Calculated properties

MgAgAl4 (C2/m); HSE06 hybrid DFT (remark: without LO-TO splitting); highest Γ-point phonon frequency: 316 cm^-1
ordered Si0.3Ge0.7 (R3m), (0001) plane strained biaxially by -2%; PET-OMat-S (machine-learned potential); min. optical phonon freq. at Γ (imag. as negative): 47.11 cm^-1
Rh (R-3m); r2SCAN meta-GGA; cell volume per atom: 13.8 Å³ per atom [measured: Rh (Fm-3m): volume 13.75 Å³/atom (diffraction)]
Zr3Sc2Zn (P4/mmm); r²SCAN+SOC; average DOS within approximately ±0.2 eV of the Fermi level: 1.175 states/eV per atom
RbNa2LaI6 (R3); AM05; calculated VBM–CBM gap: 3.13 eV
CaFe2O4-type SrIn2O4, (010) plane strained biaxially by -3%; r2SCAN meta-GGA (remark: doubtful: two programs disagree under PBEsol); E_strain: 20.20 meV/atom
Gd2YAg2Al (I4mm); DFT (PBEsol); calculated VBM–CBM gap: 0.00 eV
HfNb2Au (P4/mmm); HISS; average DOS within approximately ±0.2 eV of the Fermi level: 0.665 states/eV per atom
ordered W0.5Mo0.5Si (P4mm); MS-B86bl; formation enthalpy: -0.30 eV atom⁻¹
Ti4Ru (I4/m); DFT (PBEsol); min. optical phonon freq. at Γ (imag. as negative): 127.7 cm^-1
Ta2Nb2CN3 (Amm2); r²SCAN+rVV10; average DOS within approximately ±0.2 eV of the Fermi level: 0.405 states/eV per atom
In2ZrCl6 (P-3m1); MS2 (remark: doubtful: it includes the strain energy of another functional's geometry); formation enthalpy: -1.46 eV atom⁻¹